First-principles data

- double perovskite Cs2NaYCl6: r²SCAN Voigt–Reuss–Hill shear modulus 12.91 GPa, modulus of elasticity (Hill average) 32.47 GPa, elastic tensor component C11 45.22 GPa, elastic tensor component C12 10.86 GPa, elastic tensor component C44 10.65 GPa
- tetragonal Pb2TiSnO6 [P4mm], ε_biax = +3.6% in the (110) plane, all other strains zero: GGA-PBE electron effective mass 0.47 mₑ
- Fe3CoPtNi [P4mm]: optB88-vdW (remark: doubtful: it includes the strain energy of another functional's geometry) formation energy from the elements -0.01 eV per atom
- monoclinic GaTaSe4 [P2/m]: rev-vdW-DF2 atomic volume 23.8 Å3/atom
- cubic RbAlO2 [Fd-3m], ε_biax = +1.6% in the (111) plane, all other strains zero: GGA-PBEsol electron effective mass 0.38 mₑ
- Pt2Pd2GeSi3 [Pm], -1.2% uniaxial strain along [100]: r²SCAN density of electronic states g(E) within roughly 0.2 eV on either side of the Fermi level 0.253 states/eV per atom, elastic strain energy 1.202 meV atom⁻¹, uniaxial stress (+ tensile, − compressive) -2.216 GPa
- rhombohedral TiPd [R-3m]: PET-MAD-S 1.6 (machine-learned potential) formation energy from the elements -0.36 eV per atom
- cubic LiSr2ReO6 [Fm-3m], using the LiBa2ReO6 cell parameters: GGA-PBEsol computed electronic band gap 1.82 eV
- Pr2O3 [P-3m1], -1% uniaxial strain along [0001]: WC total magnetic moment per atom 0.80 μ_B/atom
- PbVNAs [P3m1]: r²SCAN (remark: doubtful: it includes the strain energy of another functional's geometry) formation energy from the elements -0.27 eV per atom
- BaSrAs4O12 [P2/m]: GGA-PBEsol electron effective mass 0.45 mₑ
- 2H delafossite CuAlO2: PET-MAD-S 1.6 (machine-learned potential) atomic volume 9.9 Å3/atom; vs lab value: volume = 9.99 Å³/atom (diffraction)